{"compound": "Rh5NiAl4", "space_group": "#123", "method": "MACE-MPA-0 (machine-learned potential)", "polycrystalline shear modulus in the Voigt-Reuss-Hill approximation [GPa]": 93.69, "VRH-averaged elastic modulus E [GPa]": 242.9, "c11 [GPa]": 297.0, "c12 [GPa]": 149.0, "c13 [GPa]": 158.0, "c33 [GPa]": 267.5}
{"compound": "NaAgTe2O7", "space_group": "Imma", "method": "N12", "density of electronic states g(E) within roughly 0.4 eV on either side of the Fermi level [states/eV per atom]": 0.206}
{"compound": "Y5Ir4In", "space_group": "P4/mmm", "system": "neutral Ir vacancy (13-fold site), 40-atom cell, from the pure elements", "method": "DFT (PBEsol)", "E_f [eV]": 1.38}
{"compound": "Ca3RhSn3", "space_group": "C2/m", "method": "vdW-DF3-opt1", "density of electronic states g(E) within roughly 0.4 eV on either side of the Fermi level [states/eV per atom]": 0.471}
{"compound": "Y3Cu2", "space_group": "#65", "method": "DFT (PBEsol)", "E_f [eV per atom]": -0.17}
{"compound": "In3Ga3S8", "space_group": "#44", "system": "neutral Ga-site vacancy (6-fold site), 28 atoms/cell", "method": "r2SCAN+SOC", "density of electronic states g(E) within roughly 0.4 eV on either side of the Fermi level [states/eV per atom]": 0.096}
{"compound": "MnFe2Pd4Ni5", "space_group": "#123", "system": "Pt replacing Ni (next to 4 Mn and 8 Ni), doped with 20% platinum", "method": "DFT (r2SCAN)", "density of electronic states g(E) within roughly 0.4 eV on either side of the Fermi level [states/eV per atom]": 0.583, "electron spin polarization in an energy window around E_F [%]": -45.03, "net spin magnetization integrated over the cell [μ_B]": 14.88, "largest atomic spin magnetic moment [μ_B]": 3.798}
{"compound": "Mg4PdAg2Si", "space_group": "C2/m", "method": "DFT (PBEsol)", "a-axis length [Å]": 7.903, "cell length b [Å]": 4.571, "cell length c [Å]": 7.994, "crystallographic density D_x [g cm⁻³]": 5.448, "mean nearest-neighbour distance [Å]": 2.761, "avg. distance from Si to its 14 NNs [Å]": 3.022}
{"compound": "Ti3Zn3N", "space_group": "#227", "method": "r2SCAN+SOC", "E_f [eV per atom]": -0.81}
{"compound": "SrPb2F6", "space_group": "#71", "system": "(100) facet, t_film = 8.3 Å", "method": "DFT (PBEsol)", "ionization potential (IP) [eV]": 6.29}
{"compound": "Zr5Al2Sn", "space_group": "#69", "system": "neutral Zr-site vacancy (14-fold site), 32 atoms/cell", "method": "r2SCAN-L", "density of electronic states g(E) within roughly 0.4 eV on either side of the Fermi level [states/eV per atom]": 1.057}
{"compound": "At", "space_group": "#64", "method": "HSE06+D3", "calculated E_g [eV]": 1.36}
{"compound": "YRu2Zn2C", "space_group": "#123", "method": "DFT (r2SCAN)", "a-axis length [Å]": 4.067, "cell length c [Å]": 5.427}
{"compound": "wurtzite SiC", "experimental value": "volume = 10.34 Å³/atom (diffraction)", "method": "vdW-DF3-opt1", "V/N [Å³/atom]": 10.5}
{"compound": "SrPd2In", "space_group": "#194", "system": "(10-10) facet, t_film = 4.0 Å", "method": "DFT (r2SCAN)", "remark": "doubtful", "density of electronic states g(E) within roughly 0.2 eV on either side of the Fermi level [states/eV per atom]": 0.524}
{"compound": "LuO2", "space_group": "#12", "system": "(010) facet, t_film = 5.3 Å", "method": "hybrid DFT (HSE06)", "surface energy [J/m2]": 1.54}
{"compound": "CdZn2Se2Te", "space_group": "#156", "system": "(11-20) facet, t_film = 8.4 Å", "method": "rev-vdW-DF2", "ionization potential (IP) [eV]": 5.56}
{"compound": "Nb6Ag3Hg", "space_group": "Amm2", "method": "DFT (LDA)", "remark": "doubtful: it includes the strain energy of another functional's geometry", "energy of mixing ΔE_mix (reference states: Nb3Ag2 and Nb3Hg2, both in space group I4/mmm) [meV atom⁻¹]": -18.61}
{"compound": "SnPt2O6", "system": "neutral O vacancy (next to 1 Pt and 2 Sn) in a sheet, 27-atom cell", "method": "GAM", "calculated max. energy gap near E_F [eV]": 1.322, "calculated E_LUMO − E_HOMO [eV]": 1.322}
{"compound": "U2Pt2In", "space_group": "#136", "system": "(100) facet, t_film = 3.7 Å", "method": "DFT (r2SCAN)", "work function Φ [eV]": 3.38}
{"compound": "W4Mo4Cr", "space_group": "Fmmm", "system": "(010) surface, 9.3 Å film", "method": "SG4", "remark": "doubtful", "density of electronic states g(E) within roughly 0.2 eV on either side of the Fermi level [states/eV per atom]": 0.677}
{"compound": "Cd5Zn3Se6Te2", "space_group": "#160", "system": "Mg replacing Zn (site 1 of 3), 1 out of 9", "method": "vdW-DF3-opt2", "energy of substitution [eV]": -1.32}
{"compound": "YAg2Al2", "space_group": "#69", "method": "TM", "density of electronic states g(E) within roughly 0.4 eV on either side of the Fermi level [states/eV per atom]": 0.495}
{"compound": "ScO2", "space_group": "#12", "system": "Mg replacing Sc, 1 out of 8", "method": "DFT (r2SCAN)", "a-axis length [Å]": 6.502, "cell length b [Å]": 3.334, "cell length c [Å]": 5.871, "average bond length at the dopant site (7 nearest neighbors) [Å]": 2.192, "relative change in volume per atom [%]": 0.059}
{"compound": "La2Cu2O5", "space_group": "Pbam", "system": "(010) surface, 20.8 Å film", "method": "DFT (r2SCAN)", "calculated E_g [eV]": 0.00}
{"compound": "K4Ta3BiO12", "space_group": "#229", "system": "Ti replacing Ta, 1 out of 6", "method": "r2SCAN+D3(BJ)-ATM", "calculated max. energy gap near E_F [eV]": 1.264, "calculated E_LUMO − E_HOMO [eV]": 0.000}
{"compound": "ScIn3Al4N8", "space_group": "#5", "system": "P replacing N (site 1 of 4), 1 out of 16", "method": "hybrid DFT (HSE06)", "calculated max. energy gap near E_F [eV]": 2.035, "calculated E_LUMO − E_HOMO [eV]": 2.035}
{"compound": "NbFeNiGa", "space_group": "#119", "system": "neutral antisite Fe on the Nb sublattice, 32 atoms/cell", "method": "r2SCAN+rVV10", "remark": "doubtful: the cells may be in different spin or electronic states, so their differences needn't come from the stated change", "density of electronic states g(E) within roughly 0.4 eV on either side of the Fermi level [states/eV per atom]": 0.730, "net spin magnetization integrated over the cell [μ_B]": 17.88}
{"compound": "Mg2YSnN", "space_group": "#123", "system": "neutral antisite Sn on the Mg sublattice, 30 atoms/cell", "method": "DFT (r2SCAN)", "density of electronic states g(E) within roughly 0.4 eV on either side of the Fermi level [states/eV per atom]": 0.118}
{"compound": "Fe6ZnInN2", "space_group": "#225", "system": "neutral antisite Fe on the In sublattice, vs. pure elements, 40 atoms/cell", "method": "MACE-MPA-0 (machine-learned potential)", "E_f [eV]": -0.58}
{"compound": "TeSePtS6", "space_group": "#8", "method": "PET-MAD-S 1.6+D3(BJ) (machine-learned potential)", "V/N [Å³/atom]": 21.6}
{"compound": "AgRa2ReS4O2", "space_group": "#139", "method": "DFT (PBEsol)", "calculated E_g [eV]": 0.00}